Task: estimate the r²SCAN result for CdHg3S4 (R3m).
Answer: volume 26.0 Å³/atom

When InSb (F-43m) at ambient pressure is measured, the volume is 33.85 Å³/atom (diffraction).
Task: estimate the MACE-MPA-0 (machine-learned potential) result for wurtzite InSb (P63mc, no. 186) (at 1 GPa).
Answer: volume 35.2 Å³/atom

Task: estimate the r²SCANh result for Zn2HgTe3 (P1).
Answer: calculated smallest direct gap 1.091 eV

Task: estimate the HISS result for C30H20 (P-1, no. 2) (remark: doubtful).
Answer: mean electron effective mass 4.94 m_e

Task: estimate the HSE06 result for NbCuCo (P63/mmc, no. 194).
Answer: calculated band gap 0.00 eV

Q: What does PBEsol give for Ta2Pd (I4/mcm, no. 140)?
A: The density of states within about 0.2 eV of the Fermi level is 0.962 states/eV per atom.

Task: estimate the r²SCAN result for SbGaO2S (P4mm).
Answer: volume 15.5 Å³/atom

Task: estimate the vdW-DF3-opt1 result for RbAlAsH (P63mc, no. 186).
Answer: elastic constant C33 53.02 GPa, elastic constant C44 24.33 GPa, Poisson's ratio (Hill average) 0.233, longitudinal speed of sound in a polycrystal 4.489 km/s, transverse speed of sound in a polycrystal 2.649 km/s and elastic Debye temperature 308.1 K

Q: What does PET-OMat-S (machine-learned potential) give for Li2Ni3As (R-3m, no. 166)?
A: The shear modulus (Hill average) is 52.70 GPa, the Young's modulus (Hill average) is 135.6 GPa, the elastic constant C11 is 172.3 GPa, the elastic constant C12 is 57.01 GPa, the elastic constant C13 is 73.91 GPa and the elastic constant C33 is 203.7 GPa.

Task: estimate the PET-OMAD-S (machine-learned potential) result for BaTiSe3 (P63/mmc) (+2% uniaxial strain along [0001]).
Answer: energy relative to the unstrained cell 2.616 meV/atom and uniaxial stress, positive in tension 1.682 GPa

Q: What does PET-OMAD-S (machine-learned potential) give for HgCd2S2Te (P3m1, no. 156) (remark: without LO-TO splitting)?
A: The highest zone-center phonon frequency is 285 cm-1.

Q: What does r²SCAN+SOC give for Sc5Ag4Zn (P4/mmm, no. 123) (uniaxial [110] strain of -1.5%)?
A: The density of states within about 0.2 eV of the Fermi level is 0.734 states/eV per atom.

Task: estimate the r²SCAN result for Ga2NAs (R3m, no. 160) (+1.6% biaxial (0001) strain at constant perpendicular cell length).
Answer: density of states within about 0.2 eV of the Fermi level 0.111 states/eV per atom, energy relative to the unstrained cell 5.905 meV/atom and mean in-plane stress, positive in tension 3.423 GPa

Q: What does optPBE-vdW give for BeHg4Te5 (I-4, no. 82)?
A: The volume is 33.9 Å³/atom.

Task: estimate the r²SCAN result for Mg2TiAl (P4/mmm, no. 123).
Answer: calculated band gap 0.00 eV

Q: What does PBEsol give for MgPdRuGe2 (I-4m2, no. 119)?
A: The formation energy is -0.32 eV/atom.

Task: estimate the HSE06+D3 result for C14H24Sn2 (C2/m) (remark: doubtful: two programs disagree under rVV10).
Answer: mean electron effective mass 2.38 m_e

Task: estimate the PET-OMat-S (machine-learned potential) result for Fe5Ni6Ge (Immm, no. 71).
Answer: bulk modulus 161 GPa

Q: What does revTPSS give for MgHfTiAg (P4mm, no. 99)?
A: The reflectance at 589 nm is 61.23 %, the refractive index at 589 nm is 3.000, the extinction coefficient at 589 nm is 3.867, the refractive index at 193 nm is 0.886 and the extinction coefficient at 193 nm is 2.013.

Q: What does PBEsol give for LiScTaCoCu2Al3 (Pm, no. 6) (under biaxial strain of -0.8% in the (001) plane)?
A: The volume is 14.7 Å³/atom.

Task: estimate the mBEEF result for Cu2Te (Cmcm) (-2% biaxial strain in the (010) plane).
Answer: density of states within about 0.2 eV of the Fermi level 0.432 states/eV per atom

Task: estimate the RPA@r²SCAN result for PdSe2 (P63/mmc, no. 194).
Answer: formation energy 0.01 eV/atom

Q: What does HSE06 give for WCu2Al (P4/mmm, no. 123)?
A: The bulk modulus is 183 GPa.

Task: estimate the r²SCAN result for Mg4HgPbSe4Te2 (Cm, no. 8) (under biaxial strain of +3% in the (010) plane).
Answer: hole mass (harmonic mean over directions) 0.832 m_e, energy relative to the unstrained cell 8.051 meV/atom and mean in-plane stress, positive in tension 1.463 GPa

Q: What does PBEsol give for GaSbO4 (P2/c, no. 13)?
A: The mean electron effective mass is 0.19 m_e.

Q: What does OFR2 give for VMn2Ge (P4/mmm, no. 123) (under biaxial strain of -2.4% in the (100) plane)?
A: The density of states within about 0.2 eV of the Fermi level is 0.528 states/eV per atom, the mean Fermi velocity is 2.565 10⁵ m/s, the spin polarisation near the Fermi level is -88.40 %, the largest spin moment on one atom is 0.800 μB, the energy relative to the unstrained cell is 21.95 meV/atom and the mean in-plane stress, positive in tension is -12.12 GPa.

Task: estimate the r²SCAN result for Al3Sb2Se (Immm, no. 71).
Answer: volume 22.2 Å³/atom

Q: What does GLLB-SC give for BiTeF (P63mc)?
A: The mean electron effective mass is 0.32 m_e.

Task: estimate the HSE06 result for Hf3Pb2 (P4/mbm, no. 127).
Answer: volume 23.1 Å³/atom

Q: What does PBEsol give for Ba5Cd (C2/m)?
A: The lowest optical phonon at the zone centre (negative if imaginary) is 36.50 cm⁻¹.

Q: What does HSE06 give for Li8AgAuBr6 (Immm, no. 71)?
A: The density is 4.226 g/cm³, the mean distance to the nearest neighbour is 2.712 Å, the lattice constant a is 7.646 Å, the lattice constant b is 7.791 Å, the lattice constant c is 11.08 Å and the mean distance from the Li site to its 6 nearest neighbours is 2.743 Å.

Task: estimate the PET-MAD-S 1.6 (machine-learned potential) result for YSc2In3N6 (Cm, no. 8).
Answer: formation energy -1.02 eV/atom